DFT results

[PBEsol] C1 Hf1 N1 Zr1 (#123): theoretical VBM–CBM gap = 0.00 eV
[LDA] ordered In0.2Ga0.2Al0.6As (#44): theoretical VBM–CBM gap = 1.01 eV
[DD-r²SCANH] hexagonal cesium magnesium chloride: theoretical VBM–CBM gap = 8.64 eV [measured: band gap = 8.5 eV]
[PBEsol] Br2 Li5 N1 (#71), at 12 GPa: theoretical VBM–CBM gap = 2.14 eV